HISS gives B4GaNP4 (R3m) a near-Fermi-level density of states (DOS, window half-width ≈ 0.2 eV) of 0.060 states/eV per atom.

TM predicts that Mg3Pb3Se5Te (P3m1) has a theoretical band gap of 0.8 eV.

mBEEF predicts that Br6NaRh (R-3) has a theoretical band gap of 0.0 eV.

hybrid DFT (HSE06) gives Ge6S5 (C2/m) (remark: doubtful: it includes the strain energy of another functional's geometry) a formation energy per atom of 0.1 eV/atom.

DFT (r2SCAN) gives Fe2Ge2Yb (I4/mmm) (spins ferromagnetic) (remark: doubtful) a unit cell dimension a of 3.897 Å and a mean nearest-neighbor separation of 2.564 Å. As measured, Fe2Ge2Yb (I4/mmm) has a = 3.936, c = 10.455 Å (powder XRD).

PET-OMat-S (machine-learned potential) predicts that Co5MnZn6 (Cmmm) has a bulk elastic modulus of 146 GPa.

PET-OMat-S (machine-learned potential) predicts that IrNi8Ta2 (C2/m) has a Voigt–Reuss–Hill shear modulus of 86.29 GPa, an aggregate Young's modulus Y (VRH) of 228.8 GPa, a ν_H of 0.325, an aggregate compressional wave velocity V_P of 5.159 km/s, a polycrystalline transverse sound velocity of 2.625 km/s and a Θ_D (elastic) of 379.0 K.

DFT-PBEsol gives ordered AgAl0.5Ga0.5Te2 (I-4) a formation energy per atom of -0.3 eV/atom.